According to PET-OMat-S (machine-learned potential), TaW4S9Te (space group R3m) (remark: doubtful: it includes the strain energy of another functional's geometry) has a formation energy of -0.75 eV per atom.

According to optB86b-vdW, O1 Zr3 (space group P6322) has a calculated band gap of 0.00 eV.

At the HSE level, cobalt monoboride (space group I41/amd) (+1% biaxial strain in the (001) plane, other dimensions held) shows a density of states within about 0.2 eV of the Fermi level of 0.262 states/eV per atom, an energy relative to the unstrained cell of 3.404 meV/atom and a mean in-plane stress, positive in tension of 7.096 GPa.

At the r²SCAN level, C13H11Br2N2Sb (space group Cm) (at 4 GPa) shows a lattice constant a of 7.188 Å, a lattice constant c of 5.136 Å, a density of 2.661 g/cm³, a mean distance to the nearest neighbour of 1.274 Å, a shortest distance from N to its first shell of neighbours of 1.329 Å and a longest distance from N to its first shell of neighbours of 1.349 Å. In the lab, C13H11Br2N2Sb (Cm) shows a = 7.781, b = 16.546, c = 5.573 Å (single crystal, 120 K, single-crystal X-ray diffraction, on the paper's own axes).

At the LDA level, Cs1 I6 K4 Rb1 (space group C2/m) shows an electron effective mass of 0.30 electron masses.

According to HSE, Be1 Cd6 Se5 Te2 (space group R3m) has a calculated band gap of 0.85 eV.

At the TM level, As1 Cu3 Se4 (space group Amm2) (remark: doubtful: it includes the strain energy of another functional's geometry) shows an energy relative to the I-42m order of 52.18 meV/atom.

According to vdW-DF3-opt2, SrCa2N2 (space group P-3m1) has a bulk modulus of 69 GPa.

According to GGA-PBEsol, ScBi3V2O9 (space group C2/m) has a magnetic moment of 0.09 μB per atom.

According to MS-B86bl, Ag1 Bi2 F8 (space group C2/m) has a calculated band gap of 0.00 eV.

At the r²SCAN level, Hf1 Pd1 (space group P4/nmm) shows a density of 13.02 g/cm³, a mean distance to the nearest neighbour of 2.749 Å, a lattice constant a of 3.402 Å, a lattice constant c of 6.279 Å and a mean distance from the Hf site to its 14 nearest neighbours of 3.098 Å.

At the GGA-PBEsol level, Mo3 Nb4 W2 (space group P-3m1) (+1% biaxial strain in the (0001) plane) shows a density of states within about 0.2 eV of the Fermi level of 0.566 states/eV per atom, an energy relative to the unstrained cell of 2.911 meV/atom and a mean in-plane stress, positive in tension of 3.181 GPa.

At the HSE level, Bi4 Mg2 Ni4 Ti1 Zr1 (space group I-4) shows a calculated band gap of 0.39 eV.

At the vdW-DF3-opt1 level, Al5 Ru2 Ta1 (space group I4/mmm) (at 6 GPa) shows a density of states within about 0.2 eV of the Fermi level of 0.629 states/eV per atom.

According to r²SCAN, γ-germanium nitride (-1.6% biaxial strain in the (110) plane) has an onset of strong absorption (10 per μm) of 4.484 eV, a reflectance at 589 nm of 18.79 %, a refractive index at 589 nm of 2.530, an extinction coefficient at 589 nm of 0.000, a refractive index at 193 nm of 3.124 and an extinction coefficient at 193 nm of 0.874. In experiments on unstrained Ge3N4 (Fd-3m), the refractive index is 2.4 (Brillouin scattering combined with laser ultrasonics).

At the HSE level, Co1 Ni2 Zn1 (space group P4/mmm) shows a magnetic moment of 0.70 μB per atom.